Computed values

Within B3LYP, ordered ZrSi$_{0.5}$Ge$_{0.5}$O$_4$ (space group I-4m2, tetragonal) is found to have a calculated band gap of 6.75 eV. Within SOGGA, Ti$_3$Sn$_2$S$_5$Se$_5$ (space group P3m1, trigonal) is found to have a calculated band gap of 0.00 eV. RbAgS (space group P-6m2) was studied in MS0, where its calculated band gap equals 0.58 eV. Within HSE06, EuIn$_2$O$_4$I (space group P4/mmm, tetragonal) (remark: doubtful) is found to have a calculated band gap of 0.97 eV. Cs4TeSeS4 (space group Cm) was studied in DD-RSH-CAM, where its calculated band gap equals 3.09 eV. Within GW (G0W0@r2SCAN), kawazulite (Bi$_2$Te$_2$Se) (uniaxial strain ∥ [1-100]: -1.5%) is found to have a calculated band gap of 0.71 eV. Experimentally, unstrained Bi2Te2Se (tetradymite, rhombohedral, R-3m) has a band gap of 0.26 eV (powder, 300 K, diffuse reflectance FT-IR). RbY2InS4 (space group P-6m2) was studied in BEEF-vdW, where its calculated band gap equals 1.89 eV. Within GW (G0W0@r2SCAN), CdZrO3 (space group Pnma) (on the lattice of CaZrO3) is found to have a calculated band gap of 3.78 eV. TiTaCr$_4$ (space group F-43m, cubic) ((110) plane strained biaxially by +2%, remaining dimensions unchanged) was studied in r2SCAN+rVV10, where its calculated band gap equals 0.00 eV. Within HSE06, Zr$_2$InC (space group Cm, monoclinic) is found to have a calculated band gap of 0.00 eV. Within B3LYP, InTaO$_4$ (indium tantalate) (space group F-43m, cubic) is found to have a calculated band gap of 5.94 eV. HfPdAgIn (space group F-43m) was studied in r2SCAN+rVV10, where its calculated band gap equals 0.00 eV. Mo (space group Cccm) was studied in HSE06, where its calculated band gap equals 0.00 eV. Measurements on Mo (phase not stated) find a band gap of 0 eV (a metal, no gap). Ta$_5$W (space group C2/m, monoclinic) was studied in HSE12s, where its calculated band gap equals 0.00 eV. Cu$_3$Sn$_4$ (space group C2/m, monoclinic) was studied in r2SCAN, where its calculated band gap equals 0.00 eV. Within HSE06+D3(BJ), Zr2PbGeS6Se2 (space group Cm) (-0.5% biaxial strain in the (100) plane) is found to have a calculated band gap of 1.04 eV. Within DD-RSH-CAM, PdSeO$_4$ (palladium selenate) (space group C2/c, monoclinic) (+3.6% strain along the [100] axis, no transverse cell relaxation) is found to have a calculated band gap of 5.45 eV. CaPbSSe (space group R3m, rhombohedral) was studied in HSE06, where its calculated band gap equals 2.22 eV. Within PBEsol+DMFT, TiCu$_3$ (space group Pm-3m, cubic) is found to have a calculated band gap of 0.00 eV. Nb$_4$N$_5$ (space group I4/m, tetragonal) ((001) plane strained biaxially by +0.8%) was studied in r2SCAN, where its calculated band gap equals 0.00 eV. HfCo$_2$Cu (space group P4/mmm, tetragonal) was studied in r2SCAN+rVV10, where its calculated band gap equals 0.00 eV. Within rev-vdW-DF2, Cd$_2$SCl$_2$ (space group P-3m1, trigonal) is found to have a calculated band gap of 1.80 eV. CrIrSe (space group Cmcm, orthorhombic) was studied in PBEsol+DMFT, where its calculated band gap equals 0.00 eV. tetragonal K₂HgSnTe₄ (space group I4̄2m) (at the lattice parameters of Rb₂HgSnTe₄) was studied in HSE06@PBE, where its calculated band gap equals 1.12 eV.